Calculated properties

Task: estimate the PBEsol result for 4H-SiC (P63mc) (at 15 GPa) (remark: without LO-TO splitting).
Answer: highest zone-center phonon frequency 966 cm⁻¹
When SiC (3C (zinc blende), F-43m) at ambient pressure is measured, the highest zone-centre phonon is 797.5 cm⁻¹ (292 K, FTIR reflectance).

Task: estimate the PBEsol+U result for BeCd2HgSe4 (Pmm2).
Answer: mean electron effective mass 0.06 electron masses

Q: What does PBEsol give for trigonal AuCu4In (P3m1)?
A: The bulk modulus is 130 GPa.

Q: What does HSE06 give for cubic ZrTe2 (Fd-3m) (remark: without LO-TO splitting)?
A: The highest zone-center phonon frequency is 214 cm⁻¹.

Task: estimate the PBEsol result for tetragonal Cs4TeHI (I4mm).
Answer: static dielectric constant 9.8

Task: estimate the r²SCAN result for orthorhombic Ba5Sb3P (Cmc2_1) (remark: doubtful).
Answer: mean electronic relative permittivity 9.037 and long-wavelength refractive index (mean over directions) 3.006

Q: What does PBEsol give for Pd7Hg (Fm-3m)?
A: The bulk modulus is 189 GPa.

Q: What does r2SCAN+D3(BJ)-ATM give for monoclinic CdZn2SSe2 (Cm) (under uniaxial strain of +3% in the [100] direction, other dimensions fixed)?
A: The theoretical smallest direct gap is 1.395 eV.

Q: What does PET-MAD-S 1.6 (machine-learned potential) give for HfNbP (P-62m)?
A: The formation energy is -1.06 eV per atom.

Q: What does HSE06 give for orthorhombic LaAg3Au (Imm2)?
A: The formation energy is -0.31 eV per atom.

Q: What does r2SCANh give for trigonal ScAuSe2 (P-3m1)?
A: The theoretical smallest direct gap is 1.447 eV.

Task: estimate the optPBE-vdW result for cubic Ba2AlNbO6 (Fm-3m) (remark: doubtful).
Answer: hole mass (harmonic mean over directions) 1.262 m_e

Q: What does optB88-vdW give for hexagonal CaZrB4 (P6/mmm)?
A: The density of states within about 0.2 eV of the Fermi level is 0.284 states/eV per atom.

Task: estimate the WC result for trigonal ScGaAlN3 (P3m1) (uniaxial [1-100] strain of -0.5%).
Answer: theoretical band gap 1.25 eV

Q: What does r²SCAN give for ScSbO4 (C2/m) (remark: without LO-TO splitting)?
A: The highest zone-center phonon frequency is 863 cm⁻¹.

Task: estimate the r²SCAN result for orthorhombic Ga4AlP5 (Imm2).
Answer: formation energy -0.57 eV per atom